Computed values

At the DFT (LDA) level, rock-salt RbI [Fm-3m] (remark: without LO-TO splitting) shows a highest optical phonon frequency at Γ of 86 cm^-1. In experiments on RbI (Fm-3m), the highest zone-centre phonon is 76 cm⁻¹ (film, far-infrared transmission).
According to DFT-PBEsol, rock-salt ScAs (remark: without LO-TO splitting) has a highest optical phonon frequency at Γ of 248 cm^-1.